{"formula": "wurtzite ZnS", "experimental value": "ZnS (zincblende, F-43m): electronic permittivity = 5.07", "xc": "revPBE", "optical dielectric constant": 5.76}
{"formula": "Li2GeO3", "sg": "Cmc21", "case": "structure from r2SCAN relaxation", "xc": "r2SCAN with independent particles and G0W0's gap", "optical dielectric constant": 2.62}
{"formula": "alpha-TeO2", "sg": "P41212", "experimental value": "electronic permittivity = 5.38 (alpha, tetragonal paratellurite, single crystal, along c, 300 K, FT-IR reflectance)", "xc": "HSEsol", "optical dielectric constant": 4.82}
{"formula": "ilmenite TiNiO3", "sg": "R-3", "xc": "revPBE", "optical dielectric constant": 7.91}
{"formula": "1:2 ordered perovskite Nb2MgBa3O9", "xc": "DFT-r2SCAN", "optical dielectric constant": 4.49}
{"formula": "Ti4CdCu3O12", "sg": "Im-3", "xc": "revPBE+D3", "optical dielectric constant": 10.4}
{"formula": "rock salt CaS", "sg": "Fm-3m", "case": "structure from r2SCAN relaxation", "xc": "r2SCAN with independent particles and r2SCAN's gap", "optical dielectric constant": 4.85}
{"formula": "sanbornite (BaSi2O5)", "xc": "DFT-PBE", "optical dielectric constant": 2.73}
{"formula": "thortveitite-type Mn2P2O7", "xc": "RPBE", "optical dielectric constant": 3.33}
{"formula": "hexagonal LiIO3", "experimental value": "electronic permittivity = 3.61 (in the basal plane, measured optical dielectric tensor)", "xc": "PBE+D3", "optical dielectric constant": 3.95}
{"formula": "Mn4Nb2O9", "sg": "P-3c1", "case": "on the r2SCAN+rVV10 structure", "xc": "DFT-HSE06", "remark": "on the structure from r²SCAN+rVV10", "optical dielectric constant": 4.78}
{"formula": "anglesite (PbSO4)", "sg": "Pnma", "xc": "HSEsol", "optical dielectric constant": 3.42}
{"formula": "sillenite-type Bi12GeO20", "xc": "HSE06+D3", "optical dielectric constant": 5.44}
{"formula": "kotoite (Mg3B2O6)", "xc": "DFT-HSE06", "optical dielectric constant": 2.70}
{"formula": "NdAlO3", "sg": "R-3c", "xc": "DFT-PBEsol", "optical dielectric constant": 4.61}
{"formula": "scheelite-type MoSrO4", "sg": "I41/a", "case": "structure from r2SCAN relaxation", "xc": "r2SCAN with independent particles and HSE06's gap", "optical dielectric constant": 3.91}
{"formula": "cubic AlP", "case": "structure from r2SCAN relaxation", "experimental value": "electronic permittivity = 7.54", "xc": "r2SCAN with independent particles and HSE06's gap", "optical dielectric constant": 7.36}
{"formula": "YAG (Al5Y3O12)", "experimental value": "electronic permittivity = 3.5 (garnet)", "xc": "DFT-HSE06", "optical dielectric constant": 3.30}
{"formula": "scheelite-type PbWO4", "sg": "I41/a", "experimental value": "electronic permittivity = 4.3 (single crystal, in the basal plane, 293 K, infrared reflectivity oscillator fit)", "xc": "DFT-r2SCAN", "optical dielectric constant": 4.55}
{"formula": "olivine-type MgLiPO4", "xc": "DFT (LDA)", "optical dielectric constant": 2.75}
{"formula": "ZrTe3O8", "sg": "Ia-3", "xc": "DFT-PBE", "optical dielectric constant": 4.57}
{"formula": "orthorhombic FeGdO3", "xc": "DFT-HSE06", "optical dielectric constant": 5.10}
{"formula": "cristobalite-type BPO4", "experimental value": "electronic permittivity = 2.7 (tetragonal I-4, single crystal, in the basal plane, 300 K, FTIR reflectivity)", "xc": "BLYP", "optical dielectric constant": 2.55}
{"formula": "Ga2BaSi2O8", "sg": "C2/c", "xc": "HSE06+D3", "optical dielectric constant": 2.62}
{"formula": "Ca4GdO(BO3)3", "sg": "Cm", "case": "on the r2SCAN+D3 structure", "xc": "DFT-HSE06", "remark": "on the structure from r²SCAN+D3", "optical dielectric constant": 2.92}
{"formula": "ZrSiO4", "sg": "I41/amd", "experimental value": "electronic permittivity = 3.84 (zircon, above 10^12 Hz)", "xc": "DFT (LDA)", "optical dielectric constant": 4.16}
{"formula": "perovskite ScPrO3", "xc": "BLYP", "optical dielectric constant": 4.82}
{"formula": "VKO3", "sg": "Pbcm", "case": "r2SCAN-D4 optimized structure", "xc": "DFT-r2SCAN", "optical dielectric constant": 3.18}
{"formula": "CsCl-type CsI", "sg": "Pm-3m", "case": "r2SCAN+rVV10 optimized structure", "experimental value": "electronic permittivity = 3.03 (CsCl type)", "xc": "r2SCAN+rVV10 with independent particles and HSE06's gap", "optical dielectric constant": 3.37}
{"formula": "Ti5Sr2Ba3O15", "sg": "C2/m", "case": "r2SCAN-D4 optimized structure", "xc": "DFT-r2SCAN", "optical dielectric constant": 5.88}
{"formula": "weissbergite (TlSbS2)", "experimental value": "electronic permittivity = 10.732 (300 K, refractive index dispersion)", "xc": "r2SCAN0", "optical dielectric constant": 7.17}
{"formula": "TaKO3", "sg": "Pm-3m", "experimental value": "electronic permittivity = 4.3 (single crystal, infrared reflectivity)", "xc": "RPBE", "optical dielectric constant": 5.41}